Within PBEsol, rock-salt caesium chloride [#225] (+2% biaxial strain in the (001) plane) (remark: without LO-TO splitting) is found to have a highest optical phonon frequency at Γ of 105 cm⁻¹. Measurements on CsCl (Pm-3m) find a highest zone-centre phonon of 101 cm⁻¹ (film, far-infrared transmission).

cobalt platinum nickel silicide (CoPt2NiSi4) [#6] was studied in revTPSS, where its N(E) within ~0.2 eV of E_F equals 0.295 states/eV per atom.

Within PBEsol, GeSi4 [#160] is found to have a computed E_g of 0.4 eV. Experiment gives Si0.8Ge0.2 (alloy, amorphous) an optical gap of 1.62 eV (film, hydrogenated (a-Si1-xGex:H), glow discharge).

Within AM05, AgTiAl2 intermetallic [#187] is found to have an E_form of -0.2 eV per atom.

In5Ga3Se6S2 [#156] was studied in PBE+D3(BJ), where its hole eff. mass (directional harmonic avg.) equals 0.202 mₑ.

Within r2SCAN, Be12Pt intermetallic [#139] (+2.25% uniaxial strain along [001]) is found to have a computed E_g of 0.0 eV.

Within PBEsol, orthorhombic barium lead oxide is found to have a V/N of 16 Å³ per atom. Experiment gives it a volume of 15.44 Å³/atom (diffraction).

Within PBE+D3(BJ), tetragonal bismuth(III) oxychloride (+4.5% uniaxial strain along [110]) is found to have an a-axis length of 3.988 angstrom, a lattice constant c of 7.139 angstrom, a mass per unit volume of 7.625 g/cm³, an average nearest-neighbor distance ⟨d_NN⟩ of 2.580 angstrom, a smallest first-neighbour distance of oxygen of 2.349 angstrom and a maximum first-shell O–neighbour separation r_max of 2.349 angstrom. Experiment gives unstrained BiOCl (bismoclite, P4/nmm) a density of 7.72 g/cm³. Experiment gives unstrained BiOCl (tetragonal, P4/nmm) a = 3.883, c = 7.347 Å.

anatase titanium(IV) oxide [#141] (-1% uniaxial strain along [110]) was studied in GFN1-xTB (tight binding), where its V/N equals 10 Å³ per atom. Experiment gives unstrained TiO2 (I41/amd) a volume of 11.36 Å³/atom (diffraction).

molybdenum rhenium sulfide (MoReS4) [#187] (at 6 GPa) was studied in r2SCAN+rVV10, where its V/N equals 16 Å³ per atom.

TaNb4CN4 [#156] was studied in PBE, where its a-axis length equals 2.977 angstrom, its lattice constant c equals 14.40 angstrom, its mass per unit volume equals 9.328 g/cm³ and its average nearest-neighbor distance ⟨d_NN⟩ equals 2.227 angstrom.

K4HgCS [#160] was studied in HSE06, where its computed E_g (direct) equals 1.014 eV.

LaScO3 (lanthanum scandium oxide) [#156] was studied in LDA, where its lowest zone-centre optic mode frequency (negative when imaginary) equals 140.4 cm⁻¹.

Within PBE, CuPt-ordered GaAlAs2 is found to have a V/N of 24 Å³ per atom.

PtAu [Pm-3m] was studied in PBEsol, where its computed E_g equals 0.0 eV. In experiments on Au0.5Pt0.5 (alloy), the band gap is 0 eV (metallic, no gap).

lead tin titanium oxide (Pb2SnTiO6) [#99] was studied in PBE, where its computed E_g (direct) equals 2.013 eV.

Within rev-vdW-DF2, WMo3SeTe7 [#156] (+3% uniaxial strain along [11-20], other dimensions held) is found to have a uniaxial stress (+ tensile, − compressive) of 3.513 GPa.

Within MACE-MPA-0 (machine-learned potential), Ga2PAs [#8] is found to have a V/N of 22 Å³ per atom.

Within PET-OMat-S (machine-learned potential), B2 ScRh is found to have a G_VRH of 66.39 GPa, a Hill-averaged Young's modulus of 171.1 GPa, a C11 of 256.7 GPa, a C12 of 74.37 GPa, a C44 of 53.58 GPa and a VRH Poisson's ratio of 0.289.

Eu3STe2 [#164] was studied in PBE+U, where its V/N equals 33 Å³ per atom.

Within PBE+D3(BJ), Ga4NPAs2 [#25] is found to have a mass per unit volume of 4.601 g/cm³, an average nearest-neighbor distance ⟨d_NN⟩ of 2.136 angstrom, an a-axis length of 3.812 angstrom, a lattice parameter b of 6.640 angstrom, a lattice constant c of 6.754 angstrom and a mean radius of the first coordination shell around the gallium site of 2.154 angstrom.

lithium tantalum niobium oxide (Li2TaNbO6) [#146] (+2.4% uniaxial strain along [1-100]) was studied in PET-OMAD-S (machine-learned potential), where its strain-induced change in total energy equals 3.199 meV/atom and its uniaxial stress (+ tensile, − compressive) equals 4.007 GPa.

Within HSE06@PBE, a two-dimensional (2D) nanosheet of MoTe2 (molybdenum(IV) telluride) is found to have an IP of 5.0 eV.

PbSrTi2O6 [P4mm] was studied in PBEsol, where its hole eff. mass (directional harmonic avg.) equals 1.481 mₑ.